Calculated properties

- zinc lutetium sulfide ZnLu2S4 [Fd-3m]: GGA-PBEsol mean atomic volume 21.8 Å^3/atom
- lithium bismuth vanadium oxide LiBiV4O12 [P-1], P = 7.5 GPa: r2SCAN meta-GGA mean atomic volume 11.0 Å^3/atom
- ordered Zr0.5Ti0.5O2 [I-4m2], (001) plane strained biaxially by +2%: GGA-PBE mean atomic volume 13.3 Å^3/atom
- ordered Hf0.5Ti0.5O2 [R-3m]: SevenNet-l3i5 (machine-learned potential) mean atomic volume 10.1 Å^3/atom
- GeBiInTe4 [I-4m2]: GGA-PBE mean atomic volume 32.9 Å^3/atom
- zirconium platinum nickel silicide Zr2PtNiSi4 [Pm]: GGA-PBE mean atomic volume 16.4 Å^3/atom
- YZnIn intermetallic [Imma]: PET-OMat-S (machine-learned potential) mean atomic volume 22.4 Å^3/atom
- NiAs-type TiSb [P6_3/mmc]: GGA-PBEsol mean atomic volume 21.7 Å^3/atom [measured: volume 22.91 Å³/atom (diffraction)]